| Compound | Symmetry | Case | Functional | Remark | Result | lab value |
|---|---|---|---|---|---|---|
| intermetallic YNiPt4 | Cmmm, #65 | - | vdW-DF-cx | doubtful: it includes the strain energy of another functional's geometry | formation energy -0.63 eV per atom | - |
| C16 Zr2Ni | I4/mcm, #140 | (101) slab, 6.1 Å slab | r2SCAN | doubtful: it includes the strain energy of another functional's geometry | surface formation energy 1.85 J/m^2 | - |
| HfZrSi2O8 | Cm, #8 | vanadium-on-silicon substitution (site 2 of 2), 25% V-doped | HSE06 | doubtful | calculated widest band gap in the vicinity of the Fermi level 3.310 eV | - |
| InTe (indium(II) telluride) | P6_3/mmc, #194 | (10-10) slab, 7.5 Å slab | PBE | - | calculated E_gap 0.00 eV | bulk InTe (tetragonal TlSe-type, I4/mcm): band gap = 0.4 eV (77 K, scanning tunnelling spectroscopy) |
| hexagonal tungstia | P6/mmm, #191 | - | SevenNet-l3i5 (machine-learned potential) | - | volume 15.7 Å^3/atom | volume = 14.99 Å³/atom (diffraction) |
| Ag3Br2I | I4/mmm, #139 | - | PBEsol | - | m_e* 0.18 m₀ | - |
| AlB2-type zirconium boride | P6/mmm, #191 | V_Zr^×, B-rich limit, 24-atom supercell | SCAN | doubtful: it includes the strain energy of another functional's geometry | ΔE_f 2.77 eV | - |
| Si7C2Ge5 | R3m, #160 | - | PBE | doubtful | DOS near E_F (about ±0.4 eV) 0.099 states/eV per atom | - |
| SnGe (tin germanide) | R-3m, #166 | (0001) slab, hydrogen-terminated film, 21.2 Å thick | PBEsol | - | surface energy referenced to the bulk and molecular H2 0.427 J/m^2 | - |
| YLuSc2O6 (yttrium lutetium scandium oxide) | R3, #146 | - | LAK | doubtful: it includes the strain energy of another functional's geometry | formation energy -3.79 eV per atom | - |
| CaMg2P2O8 | R3m, #160 | - | PBE | - | volume 10.8 Å^3/atom | - |
| wurtzite aluminum monophosphide | P6_3mc, #186 | V_Al^×, supercell of 36 atoms | LDA | doubtful: the moment doesn't fit the electron count, so bands are partly filled on this k-mesh | net spin magnetization integrated over the cell 1.22 μB; maximum local spin moment 0.599 μB | - |
| LaLuAl2O6 (lanthanum lutetium aluminum oxide) | I-42m, #121 | - | PBE | - | calculated E_gap 3.86 eV | - |
| ZrTi7N4 (zirconium titanium nitride) | Amm2, #38 | - | PET-OMAD-S (machine-learned potential) | - | formation energy -1.47 eV per atom | - |
| InSb2Se4Br | C2/m, #12 | 2D slab, thickness 1 layer | PBE+D3(BJ) | - | average nearest-neighbor distance ⟨d_NN⟩ 2.710 Å; distance between the outermost atomic planes 6.019 Å; lattice parameter a 4.015 Å; b-axis lattice constant 17.03 Å | - |
| wurtzite magnesium telluride | - | V_Mg^×, supercell of 36 atoms | r2SCAN | - | net spin magnetization integrated over the cell 2 μB; maximum local spin moment 0.229 μB | - |
| WMo3Te8 | P-6m2 | Se substituting for Te (site 2 of 4), 1 in 24 | PET-OMat-S (machine-learned potential) | doubtful: it includes the strain energy of another functional's geometry | substitution energy E_sub -0.52 eV | - |
| B1 lithium chloride | - | (001) slab, 12.7 Å slab | HSEsol | - | calculated E_gap 7.10 eV | bulk LiCl (Fm-3m): optical gap = 8.6 eV (lowest absorption peak) |
| Ta2O5 (ditantalum pentoxide) | Pbam, #55 | V_O^× (site 3 of 3), O-rich limit, 28-atom supercell | PBEsol | - | ΔE_f 6.36 eV | - |
| MoSSe | Cm, #8 | 2D slab, 4 monolayers | HSE06@PBE | - | calculated E_gap 1.49 eV | MoSSe (P3m1): band gap = 1.96 eV (film, 1 layer, 13 K, scanning tunnelling spectroscopy) |
| elemental silicon-II | - | (001) slab, 7.9 Å slab | LDA | - | vacuum work function 4.65 eV | Si (Fd-3m): work function = 4.85 eV (single crystal, (001) face, 2x1 reconstructed clean surface) |
| ε-tantalum(III) nitride | P-62m, #189 | - | PBEsol | - | volume 11.2 Å^3/atom | volume = 11.34 Å³/atom (diffraction) |
| CaBi2 | - | (001) film, about 9 Å thick, with Sr for the outermost Ca | vdW-DF-cx | - | calculated E_gap 0.00 eV | - |
| Au (gold) | - | - | PET-OMat-S (machine-learned potential) | - | polycrystalline P-wave velocity 2.722 km s⁻¹; polycrystalline shear wave velocity 0.389 km s⁻¹; elastic Debye temperature θ_D 50.62 K | longitudinal speed of sound = 3.24 km/s (approximate), transverse speed of sound = 1.225 km/s (cubic, 0 K), Debye temperature = 165 K (low-temperature value) |